GeS2 (P21/c) was studied in DFT (LDA), where its volume equals 22.3 Å³ per atom. When GeS2 (I-42d) is measured, the volume is 22.88 Å³/atom (diffraction). Within MACE-MPA-0 (machine-learned potential), Cu4Si (#87) is found to have a volume of 11.9 Å³ per atom. NaAsSe2 (#166) was studied in PET-OMat-S (machine-learned potential), where its volume equals 23.7 Å³ per atom. When NaAsSe2 (Pc) is measured, the volume is 25.47 Å³/atom (100 K, diffraction). Within r2SCAN+D3(BJ), ordered TiS0.5Se1.5 (#6) (-3% uniaxial strain parallel to [100]) is found to have a volume of 20.7 Å³ per atom. Within DFT-r2SCAN, Si3CO8 (C2) is found to have a volume of 11.6 Å³ per atom. Al2In5As4P3 (#160) was studied in DFT-PBEsol, where its volume equals 25.4 Å³ per atom. Within PET-MAD-S 1.6 (machine-learned potential), CaO2 (#15) is found to have a volume of 12.3 Å³ per atom. Within DFT-PBEsol, D03 AlCu3 (+1.5% uniaxial strain parallel to [111]) is found to have a volume of 12.1 Å³ per atom. D022 InPd3 was studied in DFT-r2SCAN, where its volume equals 16.0 Å³ per atom. Cd2Cs2SPo2 (#12) was studied in DFT-PBEsol, where its volume equals 38.0 Å³ per atom. Ca3SeTe2 (#71) was studied in DFT-HSE06, where its volume equals 30.4 Å³ per atom. Within DFT-r2SCAN, In2AuPtTi2 (#187) is found to have a volume of 17.9 Å³ per atom. ordered AlSb0.5As0.5 (#123) (+2.4% uniaxial strain parallel to [110]) was studied in WC, where its volume equals 21.2 Å³ per atom. Within PET-OMat-S (machine-learned potential), zinc-blende GaN (+1.5% uniaxial strain parallel to [111]) is found to have a volume of 11.9 Å³ per atom. Experiment gives unstrained GaN (P63mc) a volume of 11.52 Å³/atom (diffraction). ZnSc2Zr3 (#123) was studied in r2SCAN+D3(BJ)-ATM, where its volume equals 21.7 Å³ per atom. Ba2BiSbO6 (C2/m) (+3% uniaxial strain along [100]) was studied in DFT-r2SCAN, where its volume equals 15.9 Å³ per atom. Experimentally, unstrained Ba2BiSbO6 (C2/m) has a volume of 15.54 Å³/atom (diffraction).